V3Zn (Pm-3m), on the lattice of V3Ag; WC; calculated band gap 0.00 eV
Bi$_2$AcLi$_2$K (P-3m1); PBEsol; calculated band gap 0.62 eV
Ti$_3$La$_4$O$_{12}$ (R-3), (11-20) plane strained biaxially by -3%; HSE06; calculated band gap 4.26 eV [experiment: unstrained Ti3La4O12 (R-3): band gap 3.95 eV (powder, diffuse reflectance onset)]
Zn$_4$Sr$_3$Si$_2$ (C2/m); r2SCAN; calculated band gap 0.00 eV
VCuF$_6$ (R-3); HSE06 (remark: doubtful); calculated band gap 0.96 eV
W$_3$Se$_2$Te$_4$ (P-6m2), (0001) plane strained biaxially by +2%; N12-SX; calculated band gap 0.44 eV
Pb$_2$GeSiP$_4$ (I-4); PBEsol; calculated band gap 0.19 eV
Cu$_3$AuPd (C2/c); PBEsol; calculated band gap 0.00 eV
NiCo$_4$RhIr$_2$ (P4/mmm); HSE06; calculated band gap 0.00 eV
LuAgCuAl (F-43m); SCAN; calculated band gap 0.00 eV
RbCuGaF6 (P312); rSCAN; calculated band gap 0.00 eV
C$_4$H$_{16}$Cl$_4$FeN$_2$ (P2$_1$/c), 1 GPa; HISS; calculated band gap 5.14 eV
Ag$_2$SiS$_3$ (P2$_1$/c), (001) plane strained biaxially by +1%; HSE06; calculated band gap 2.55 eV
Ir$_2$Nb (C2/m), in the unit cell of CrIr$_2$; AM05; calculated band gap 0.00 eV
C$_2$H$_5$O$_3$Re (P2$_1$/c), 1.5 GPa; HSE06+D3; calculated band gap 4.98 eV
Al$_2$B$_4$As$_3$PSb$_2$ (Cm), -3% strain applied along the [010] axis; HSE06; calculated band gap 0.68 eV
BiZnPd$_5$ (P4/mmm), (001) plane strained biaxially by +2%; r2SCAN+rVV10; calculated band gap 0.00 eV
Co$_4$Ru (I4/m); rVV10+SOC; calculated band gap 0.00 eV
PtTaS$_2$Se$_2$ (Pm); HSE06+D3(BJ); calculated band gap 0.00 eV
MoPdGe2Si2 (R-3m); LDA; calculated band gap 0.00 eV
ZnS (P6$_3$mc), (0001) plane strained biaxially by +1%; HSE06@PBE; calculated band gap 3.19 eV [experiment: ZnS (sphalerite, F-43m): band gap 3.8 eV (p-type)]
CoOsZr$_2$ (R-3m), (110) plane strained biaxially by -1.5%; PBEsol (remark: not the ground state); calculated band gap 0.00 eV
ScLaNa$_2$Te$_4$ (P2/m); WC; calculated band gap 0.96 eV
SbAlPAs (R3m); vdW-DF-C09; calculated band gap 0.00 eV